{"formula": "Ba3SrTa2Se9", "sg": "P-3m1", "xc": "r2SCAN+D3(BJ)-ATM", "computed minimum direct band gap [eV]": 0.521}
{"formula": "monoclinic Cs₂K₂Cd₄AsP₃", "sg": "No. 8", "case": "at 2 GPa", "xc": "HSE06 hybrid DFT", "computed minimum direct band gap [eV]": 1.032}
{"formula": "Ba2MgS2Br2", "sg": "I4/mmm", "case": "+2% biaxial strain in the (100) plane, other dimensions held", "xc": "HSE06 hybrid DFT", "computed minimum direct band gap [eV]": 3.722}
{"formula": "tetragonal AgTaF₆", "sg": "No. 132", "xc": "vdW-DF", "computed minimum direct band gap [eV]": 3.715}
{"formula": "monoclinic BiInS₃", "sg": "No. 11", "case": "+1.6% biaxial strain in the (010) plane", "expt.": "BiInS3 (Pnma): band gap = 1.3 eV (film, 500 nm, optical absorption)", "xc": "DD-RSH-CAM", "computed minimum direct band gap [eV]": 2.453}
{"formula": "cubic NaRa₂O₆Br", "sg": "No. 225", "xc": "WC", "computed minimum direct band gap [eV]": 0.785}
{"formula": "orthorhombic CdZnSeTe", "sg": "No. 24", "case": "at 8 GPa", "xc": "vdW-DF3-opt2", "computed minimum direct band gap [eV]": 0.810}
{"formula": "orthorhombic Sc₂InAlN₄", "sg": "No. 65", "case": "-3% biaxial strain in the (100) plane", "xc": "HSE06 hybrid DFT", "computed minimum direct band gap [eV]": 1.831}
{"formula": "orthorhombic CuScO₂", "sg": "No. 33", "case": "on the lattice of CuGaO2", "expt.": "unstrained CuScO2 (3-layer polytype, R-3m): optical gap = 3.88 eV (powder, UV-vis absorption spectra)", "xc": "r2SCAN meta-GGA", "computed minimum direct band gap [eV]": 1.554}
{"formula": "tetragonal RbInS₂", "sg": "No. 140", "case": "on the lattice of KInS2", "xc": "HSE06 hybrid DFT", "computed minimum direct band gap [eV]": 3.349}
{"formula": "CuAgB2S2Se2", "sg": "C2", "xc": "HSE06 hybrid DFT", "computed minimum direct band gap [eV]": 2.830}
{"formula": "hexagonal SrAl₂P₂", "sg": "No. 194", "xc": "GW (G0W0 from r2SCAN)", "computed minimum direct band gap [eV]": 2.269}
{"formula": "orthorhombic Ba₂PtO₄", "sg": "No. 65", "xc": "evGW0@r2SCAN", "computed minimum direct band gap [eV]": 2.758}
{"formula": "tetragonal AgCdAsS₄", "sg": "No. 82", "xc": "GW (G0W0 from r2SCAN)", "computed minimum direct band gap [eV]": 2.716}
{"formula": "rhombohedral BaTa₂As₂O₁₁", "sg": "No. 166", "case": "+2.4% biaxial strain in the (11-20) plane", "xc": "HSE06 hybrid DFT", "computed minimum direct band gap [eV]": 4.334}
{"formula": "monoclinic Ag₂SiSe₃", "sg": "No. 15", "case": "on the lattice of Ag2SiS3", "xc": "HSE06 hybrid DFT", "computed minimum direct band gap [eV]": 0.539}